Task: estimate the rMS-RPBEl result for calcium carbide-II in C2/c (remark: doubtful: it includes the strain energy of another functional's geometry).
Answer: formation energy -0.08 eV per atom
In experiments on CaC2 (I4/mmm), the formation enthalpy is -59.1 kJ/mol (298 K).

Task: estimate the GGA-PBEsol result for SnAlFe₆ in P4/mmm.
Answer: formation energy -0.07 eV per atom

Q: What does r²SCAN+D3(BJ) give for C7H5Bi in Pc?
A: The formation energy is 0.35 eV per atom.

Q: What does MACE-MPA-0 (machine-learned potential) give for Ti3Co2Au3 in P-62m?
A: The formation energy is -0.42 eV per atom.

Q: What does rev-vdW-DF2 give for WNbSe₄ in Cm?
A: The formation energy is -0.71 eV per atom.

Q: What does PET-OMat-S (machine-learned potential) give for Cd₄Se₂STe in I-42m?
A: The formation energy is -0.58 eV per atom.

Task: estimate the MACE-MPA-0 (machine-learned potential) result for Au5Sn in C2/m.
Answer: formation energy -0.03 eV per atom
When Au5Sn (ζ′, hcp, R32) is measured, the formation enthalpy is -34.8 kJ/mol.

Task: estimate the GGA-PBEsol result for In₂Cu₃ in P-3m1.
Answer: formation energy 0.02 eV per atom

Q: What does PET-OMat-S (machine-learned potential) give for Co₂SrB₂ in Fddd?
A: The formation energy is -0.21 eV per atom.

Q: What does vdW-DF-cx give for Ta₂CSeTe in P3m1?
A: The formation energy is -0.70 eV per atom.

Task: estimate the LDA result for Bi₄Rh₃CoS₄ in R3 (remark: doubtful: it includes the strain energy of another functional's geometry).
Answer: formation energy -0.49 eV per atom

Task: estimate the SevenNet-l3i5+D3(BJ) (machine-learned potential) result for Hg4STe3 in P-43m.
Answer: formation energy -0.10 eV per atom

Q: What does GGA-PBEsol give for Pt₄Co in I4/mmm?
A: The formation energy is -0.05 eV per atom.

Task: estimate the r²SCAN result for Pb₂CaSrTe₄ in Imma.
Answer: formation energy -1.22 eV per atom

Q: What does PET-OMat-S (machine-learned potential) give for GaNiIrMg in F-43m?
A: The formation energy is -0.39 eV per atom.

Task: estimate the r²SCAN result for Ru9Ni in P-6m2.
Answer: formation energy 0.04 eV per atom

Task: estimate the SOGGA result for Au₂BaP₂ in I4/mmm.
Answer: formation energy -0.50 eV per atom

Task: estimate the RPA@r²SCAN result for PtMoTa₂ in P4/mmm.
Answer: formation energy -0.38 eV per atom

Q: What does MACE-MPA-0 (machine-learned potential) give for C₄H₈N₂O₄ in C2/m (remark: doubtful: it includes the strain energy of another functional's geometry)?
A: The formation energy is -0.71 eV per atom.

Task: estimate the MACE-MPA-0 (machine-learned potential) result for arsenic(III) oxide in R3m (remark: doubtful: it includes the strain energy of another functional's geometry).
Answer: formation energy -1.25 eV per atom
As measured, As2O3 (P21/c) has a formation enthalpy of -654.7 kJ/mol (298.15 K, critical compilation of thermochemical measurements).

Task: estimate the SevenNet-l3i5+D3(BJ) (machine-learned potential) result for Hf₂TeOH₂Br₂ in Pm.
Answer: formation energy -1.41 eV per atom

Q: What does GAM give for In₄CdAl₃La₄Mg₄ in P-43m?
A: The formation energy is -0.13 eV per atom.

Task: estimate the MACE-MPA-0 (machine-learned potential) result for GaNiW₄S₈ in F-43m.
Answer: formation energy -0.59 eV per atom

Task: estimate the HSE result for VBaO₃ in Cmmm.
Answer: formation energy -2.68 eV per atom

Q: What does OFR2 give for In₆Zr in Fm-3m?
A: The formation energy is -0.15 eV per atom.

Task: estimate the GGA-PBEsol result for Mo₂VSe₂Te₄ in P3m1 (remark: doubtful: it includes the strain energy of another functional's geometry).
Answer: formation energy -0.33 eV per atom

Q: What does r²SCAN give for CdPtVLi in F-43m?
A: The formation energy is -0.24 eV per atom.

Task: estimate the r²SCAN result for Pt₃Ru₅ in C2/m (remark: doubtful: it includes the strain energy of another functional's geometry).
Answer: formation energy 0.07 eV per atom

Task: estimate the HSE result for Hf4ScGaN2 in P-6m2 (remark: doubtful: it includes the strain energy of another functional's geometry).
Answer: formation energy -1.11 eV per atom

Q: What does MS0 give for AlIn₃P₂As₂ in P3m1?
A: The formation energy is -0.33 eV per atom.

Task: estimate the N12 result for CoCu3Sn4 in P4/mmm (remark: doubtful: it includes the strain energy of another functional's geometry).
Answer: formation energy 0.02 eV per atom

Task: estimate the AM05 result for Li₂GeSe₃ in Imm2.
Answer: formation energy -0.76 eV per atom